Simulation summary

Within TM, rhombohedral Rh2ZnSn4 (#166) is found to have a density of states N(E) averaged over approximately E_F ± 0.4 eV of 0.436 states/eV per atom.

Within DFT-PBEsol, monoclinic CuSnSbSe3(110) (#11) (film 10.7 angstroms in thickness) is found to have an ionization potential (IP) of 4.72 eV.

rhombohedral Hf3NbN4(11-20) (#166) (film 6.3 angstroms in thickness) was studied in DFT-r2SCAN, where its electron work function equals 3.27 eV.

Neutral O at an interstitial site in tetragonal Ir4Zn3Si (#139) (32-atom host supercell, chemical potentials taken from the elemental phases) was studied in DFT-PBEsol, where its energy of formation equals 1.53 eV.

Within DFT-r2SCAN, a Cu-on-Au substitution in tetragonal Lu2Au2In (#127) (1 in every 12 substituted) is found to have a density of states N(E) averaged over approximately E_F ± 0.4 eV of 0.514 states/eV per atom.

Within HSE12s+SOC, hexagonal Pt2B (#194) is found to have a density of states N(E) averaged over approximately E_F ± 0.4 eV of 0.394 states/eV per atom.

Within DFT-r2SCAN, a P-on-Pb substitution in rock-salt lead selenide (#225) (1 in every 16 substituted) is found to have a lattice parameter along the a axis of 6.182 Å, a mean distance between the dopant and its 6 nearest neighbours of 2.992 Å and a relative variation of the volume per atom of 0.200 %.

Ge substituting for Si (site 1 of 4) in SnSi4C5 (Cm) (1 in 12) was studied in WC (remark: doubtful: it includes the strain energy of another functional's geometry), where its ΔE_sub equals 1.26 eV.

Within DFT-r2SCAN, tetragonal ZrCoBC (#129) is found to have an E_f of -0.67 eV atom⁻¹.

rhombohedral ordered Rb2S0.5Se0.5(11-20) (#166) (film 5.5 angstroms in thickness) was studied in DFT-HSE06, where its specific surface energy equals 0.20 J/m^2.

A 2D slab of monoclinic CoTeI (#11) (layer count 1) was studied in DFT (LDA), where its ionization potential (IP) equals 5.08 eV.

The (110) surface of Hf5MnFe4 (P4/mmm) (6.6 Å film) was studied in DFT-r2SCAN, where its density of states N(E) averaged over approximately E_F ± 0.2 eV equals 0.840 states/eV per atom, its spin polarisation of the electronic states near the Fermi level equals -40.82 % and its largest on-site spin moment equals 3.527 Bohr magnetons.

Within DFT (LDA), cubic Ti2FeIr(110) (#225) (film 6.4 angstroms in thickness) is found to have a magnetic moment per atom of 0.02 μB/atom.

Ru2B3C (Fmm2) was studied in MACE-MPA-0 (machine-learned potential), where its average volume per atom equals 8.7 Å³/atom.

monoclinic RbMgMnCl6(100) (#5) (film 9.8 angstroms in thickness) was studied in DFT-PBEsol, where its largest on-site spin moment equals 3.562 Bohr magnetons.

A Se-on-Sb substitution in cubic AuSnSb (#198) (1 in every 8 substituted) was studied in DFT-HSE06, where its ΔE_sub equals -0.23 eV.

Within DFT-HSE06, the (001) surface of Ta11Ru (Immm) (13.7 Å film) (remark: doubtful: it includes the strain energy of another functional's geometry) is found to have a specific surface energy of 2.78 J/m^2.

Within DFT-r2SCAN, a Ta-on-Ti substitution in rhombohedral Ti3Ni4 (#148) (1 in every 12 substituted) is found to have a density of states N(E) averaged over approximately E_F ± 0.4 eV of 0.778 states/eV per atom.

Within TM, hexagonal ScTe (scandium monotelluride) (#194) is found to have a density of states N(E) averaged over approximately E_F ± 0.4 eV of 0.655 states/eV per atom.

orthorhombic UMnO4 (#74) was studied in DFT-PBEsol, where its lattice parameter along the a axis equals 6.591 Å, its lattice parameter b equals 6.882 Å and its unit-cell edge length c equals 6.482 Å. In the lab, it shows a = 6.647, b = 6.984, c = 6.75 Å (diffraction, on the paper's own axes).

monoclinic Ga2AlAsSe3 (#8) was studied in r2SCAN+D3(BJ)-ATM, where its calculated energy gap equals 0.87 eV.

Within DFT-PBEsol, orthorhombic Y3Ga (#65) is found to have an elastic Debye temperature θ_D of 256.5 K.

A 2D slab of rhombohedral CaTlTeI (#160) (layer count 1) was studied in DFT (LDA), where its E_f equals -1.17 eV atom⁻¹.

Within DFT-PBEsol, tetragonal CdPbP2 (#122) is found to have an average volume per atom of 26.4 Å³/atom.

Within MN15, a S-on-Cl substitution (1-fold site) in tetragonal H4Pb2CuO4Cl2 (#99) (1 in every 4 substituted) is found to have a calculated largest gap near E_F of 2.834 eV, a calculated occupied-unoccupied gap of 2.834 eV, a total magnetization of the cell of 3 Bohr magnetons and a largest on-site spin moment of 0.752 Bohr magnetons.

Sr3Pd6Sn3As2P (Fmm2) was studied in DFT-r2SCAN, where its average distance between As and its 5 nearest neighbours equals 2.608 Å.

A Cu-on-Ni substitution in tetragonal ScRh2Ni (#123) (1 in every 8 substituted) was studied in optB88-vdW, where its density of states N(E) averaged over approximately E_F ± 0.4 eV equals 1.060 states/eV per atom.

A neutral Al-on-Pt antisite in Ba2Pt6AlP (R-3m) (30-atom cell) was studied in DFT-r2SCAN, where its density of states N(E) averaged over approximately E_F ± 0.4 eV equals 0.354 states/eV per atom.

Within DFT-r2SCAN, tetragonal VSnO4(110) (#109) (film 9.2 angstroms in thickness) is found to have an electron work function of 5.56 eV.

Within SOGGA, a neutral Se-on-Te antisite defect (site 2 of 2) in triclinic Pb7S2Se2Te3 (#2) (28-atom host supercell, chemical potentials taken from the elemental phases) (remark: doubtful: it includes the strain energy of another functional's geometry) is found to have an energy of formation of -0.17 eV.

Within DFT-r2SCAN, a neutral Sc-on-Zr antisite defect in tetragonal ScZrSi (#129) (24-atom host supercell) is found to have an average outward relaxation of the first-neighbor shell around the defect of -0.008 Å and a largest displacement magnitude among host-lattice atoms of 0.023 Å.

tetragonal Mg5Pd4Sn(110) (#123) (film 6.6 angstroms in thickness) was studied in r2SCAN+D3(BJ)-ATM, where its electron work function equals 4.09 eV.